Computed values

r2SCAN+D3(BJ) gives the (100) surface plane of orthorhombic magnesium cadmium zinc selenide (Mg2CdZn2Se5) [Imm2] (film thickness 6.2 Å) a calculated lowest direct band-gap energy E_dir of 2.580 eV.
optB88-vdW gives monoclinic zirconium palladium platinum germanide (Zr4Pd3PtGe4) [Pm] (remark: doubtful: it includes the strain energy of another functional's geometry) an enthalpy of mixing ΔH_mix from the Pnma end members ZrPtGe and ZrPdGe of -2.908 meV atom⁻¹.
evGW0@PBEsol predicts that monoclinic Ba2Ca7Se3Te6 [Cm] has a calculated band gap E_g of 2.78 eV.
revTPSS predicts that substitutional tin on the ruthenium site (Sn_{Ru}) in hexagonal barium zirconium ruthenium oxide (Ba3ZrRu2O9) [P63/mmc] (sublattice concentration 1/4) (remark: doubtful: it includes the strain energy of another functional's geometry) has a substitutional energy of -1.72 eV.
HSE06 hybrid DFT predicts that the (010) surface plane of monoclinic silver zinc gallium telluride (AgZnGaTe3) [Cm] (film thickness 6.5 Å) has an ionization energy of 5.63 eV.
OFR2 gives substitutional scandium on the tellurium site (Sc_{Te}) in hexagonal GaTe (sublattice concentration 1/16) (remark: doubtful: it includes the strain energy of another functional's geometry) a substitutional energy of 1.85 eV.
AM05 gives orthorhombic Hf2ZrNi4Ge2Si2 [Imm2] (remark: doubtful: it includes the strain energy of another functional's geometry) an enthalpy of mixing ΔH_mix from the Immm end members Zr3Ni4Ge2Si2 and Hf3Ni4Ge2Si2 of 6.753 meV atom⁻¹.
HSE06 hybrid DFT gives the (100) surface plane of orthorhombic Sr-Zn-Ga compound SrZnGa [Imm2] (film thickness 4.6 Å) (remark: doubtful: it includes the strain energy of another functional's geometry) an E_surf of 0.79 J m-2.
r2SCAN meta-GGA gives monoclinic ordered Hf0.5Zr0.5Se2 [P2/m] a calculated band gap E_g of 0.60 eV.
mBEEF gives tetragonal Co-Pt-Al compound Co2PtAl3 [P4/mmm] an electronic DOS in a window of about ±0.2 eV centered on the Fermi energy of 0.269 states/eV per atom.
DFT (PBEsol) predicts that P substituting for S (next to 4 Cd) in CdZnS2 [Pmm2] (1 in 12) (remark: doubtful) has a net spin magnetization integrated over the cell of 0.143 μB and a highest spin magnetic moment among all atomic sites of 0.027 μB.
HSE06 hybrid DFT predicts that tetragonal Bi2O2Se [I4/mmm] has a calculated widest gap in the density of states around E_F of 1.123 eV and a calculated ε(lowest unoccupied) − ε(highest occupied) of 1.123 eV.
r2SCAN meta-GGA gives the (110) surface plane of monoclinic strontium aluminum germanide (Sr3Al2Ge4) [C2/m] (film thickness 15.8 Å) (remark: doubtful: the differences between the cells may be largely numerical noise or rounding) a work function φ of 3.07 eV.
rev-vdW-DF2 gives the neutral chlorine vacancy (V_{Cl}) (site 2 of 3) in orthorhombic TlMo2O2Cl7 [Pmmn] (24-atom host supercell, chemical potentials taken from the elemental phases) an energy of formation of 2.15 eV.
BEEF-vdW predicts that a neutral O interstitial in Co3Ga2Al [P4/mmm] (24-atom cell, from the pure elements) (remark: doubtful: it includes the strain energy of another functional's geometry) has an energy of formation of 0.85 eV.
r2SCAN meta-GGA gives monoclinic gallium aluminum antimonide (Ga2AlSb3) [Cm] an a-axis length of 18.92 Å, a b-axis length of 4.355 Å, a lattice constant c of 8.709 Å and a β angle of the conventional unit cell of 103.3 degrees.
DFT-LDA gives Ti5Se4 [I4/m] (remark: doubtful: it includes the strain energy of another functional's geometry) a formation enthalpy of -1.15 eV atom⁻¹.
DFT (PBEsol) gives a neutral tantalum-on-niobium antisite defect (Ta_{Nb}) in tetragonal Ta-Nb-Rh compound TaNb2Rh3 [P4/mmm] (24-atom host supercell, chemical potentials taken from the elemental phases) an energy of formation of -0.10 eV.
r2SCAN meta-GGA gives Rh substituting for Zr in La2Zr2O7 [Fd-3m] (1 in 8) a net spin magnetization integrated over the cell of 1 μB and a highest spin magnetic moment among all atomic sites of 0.644 μB.
When In2Ge2O7 (C2/m) is measured, a = 6.647, b = 8.773, c = 4.918 Å (300 K, X-ray diffraction, on the paper's own axes). HSE06 hybrid DFT predicts that thortveitite-type In2Ge2O7 has an a-axis length of 6.678 Å, a b-axis length of 8.843 Å and a lattice constant c of 4.951 Å.
MACE-MPA-0 (machine-learned potential) predicts that a neutral palladium-on-titanium antisite defect (Pd_{Ti}) in cubic Ti-Pd-Ni compound TiPdNi4 [F-43m] (24-atom host supercell, chemical potentials taken from the elemental phases) has an energy of formation of 2.27 eV.
PET-OMat-S (machine-learned potential) gives rhombohedral Nb-Cu-Ni-Al compound Nb8CuNi3Al12 [R-3m] a formation enthalpy of -0.48 eV atom⁻¹.
r2SCAN meta-GGA predicts that the neutral lanthanum vacancy (V_{La}) in tetragonal lanthanum palladium oxide (LaPd2O4) [I41/a] (supercell size: 28 atoms) has an average outward relaxation of the first-neighbor shell around the defect of 0.196 Å and a maximum atomic displacement in the host lattice of 0.262 Å.
DFT (PBEsol) gives cubic Sc-Hf-Cu-Ga compound ScHfCuGa [F-43m] an incompressibility of 115 GPa.
optB88-vdW predicts that NbMoN [P4/nmm] has an electronic DOS in a window of about ±0.2 eV centered on the Fermi energy of 0.313 states/eV per atom.
DFT (PBEsol) predicts that tetragonal ordered CdS0.5Te0.5 [I-42d] has a C44 of 22.97 GPa, a Poisson's ratio (Voigt–Reuss–Hill average) of 0.360, a longitudinal wave speed c_L in a polycrystal of 3.605 km/s, a polycrystalline shear wave velocity of 1.685 km/s and an elastic Debye temperature θ_D of 183.6 K.
HISS gives the (0001) surface plane of rhombohedral Mg-Pd-Zn compound Mg4PdZn2 [R-3m] (film thickness 21.6 Å) a work function φ of 3.34 eV.
HSE06 hybrid DFT predicts that the (10-10) surface plane of hexagonal Ti-Al compound TiAl2 [P63/mmc] (film thickness 4.4 Å) has a calculated band gap E_g of 0.00 eV.
r2SCAN meta-GGA predicts that substitutional germanium on the antimony site (Ge_{Sb}) (7-fold site) in monoclinic barium strontium tin antimonide (Ba2SrSn2Sb4) [C2/m] (sublattice concentration 1/16) has a substitutional energy of 0.33 eV.
r2SCAN+rVV10 predicts that substitutional cadmium on the bismuth site (Cd_{Bi}) in a sheet of Bi2Sb2S3Te3 (sublattice concentration 1/4) (remark: doubtful: it includes the strain energy of another functional's geometry) has a substitutional energy of -0.03 eV.
DFT (PBEsol) predicts that the (110) surface plane of L21 TaNi2Ga (film thickness 8.4 Å) has an electronic DOS in a window of about ±0.2 eV centered on the Fermi energy of 0.745 states/eV per atom.
SevenNet-0 (machine-learned potential) gives trigonal Zr6CO2 [P-31m] a formation enthalpy of -1.32 eV atom⁻¹.